rhombohedral ordered Cd0.5Zn0.5S0.5Se0.5 in R3m / HSE06@PBE / calculated band gap: 1.94 eV; vs measured: Cd0.5Zn0.5S0.5Se0.5 (wurtzite, P63mc): band gap 2.43 eV (film, 300 K, optical transmission)
rhombohedral LiInHf2O6 in R3 / PBE0@PBE / calculated band gap: 6.52 eV
cubic La3Mg in Pm-3m / DFT-r2SCAN / calculated band gap: 0.00 eV
WTe2, sheet / PBE0@PBE / calculated band gap: 2.10 eV
AgLiS in Cmcm, +2% biaxial strain in the (010) plane / HSE06@PBE / calculated band gap: 2.39 eV
tetragonal BaCuSF in P4/nmm / DFT-HSE06 / calculated band gap: 2.74 eV; vs measured: band gap 3.2 eV (optical measurement)
CuCd4P3 in P-6m2, at 1 GPa / DFT (LDA) / calculated band gap: 0.00 eV
Cs3Bi2Br9 perovskite, +3% uniaxial strain along [1-100] / PBE+D4 / calculated band gap: 2.44 eV; vs measured: unstrained Cs3Bi2Br9 (P-3m1): optical gap 2.66 eV (powder, diffuse reflectance)